Computed values

Formula; Space group; Case; lab value; Method; Remark; Calculated minimum direct energy gap [eV]
InGaN₂; I4̄2d; -; In0.5Ga0.5N (alloy, wurtzite, P63mc): band gap = 1.75 eV (film, 295 K, optical absorption); HSE03; -; 1.162
GeBiSb₃S₇; P3m1; -; -; r²SCAN; -; 0.628
wurtzite MgTe; P6₃mc; -; band gap = 3.49 eV (β, wurtzite, direct); GW (G0W0@PBEsol); -; 3.481
YTaO₄; P4̄m2; -; YTaO4 (C2/c): optical gap = 5.0 eV (single crystal, absorption edge from Tauc plots of polarized transmittance); r²SCAN; -; 3.314
Al₃GaO₆; R3; -; Al3GaO6 (alloy, R-3c): band gap = 7.88 eV (film, XPS energy-loss onset); HSEsol; -; 6.722
Al₆PAs₅; Pm; -; -; r²SCAN; -; 1.775
ZnTe; -; -1% biaxial strain in the (001) plane; unstrained ZnTe (F-43m): band gap = 2.26 eV; HSE06@PBE; -; 1.922
CdTe; P6₄22; -; CdTe (sphalerite, F-43m): band gap = 1.5 eV (at Γ); HSE06@PBE; doubtful: the step to a band edge, which was taken from another method's bands, may not hold here; 0.917